{"formula": "GeSi3", "sg": "Pmmn", "measured": "Si0.75Ge0.25 (diamond-type random alloy, Fd-3m): highest zone-centre phonon = 502 cm⁻¹ (film, 300 K, Raman scattering)", "xc": "PBEsol", "remark": "without LO-TO splitting", "highest phonon wavenumber at q = 0 (without LO–TO splitting) [cm⁻¹]": 498}
{"formula": "SnCu2GeP4", "sg": "I-4", "xc": "r2SCAN", "remark": "without LO-TO splitting", "highest phonon wavenumber at q = 0 (without LO–TO splitting) [cm⁻¹]": 348}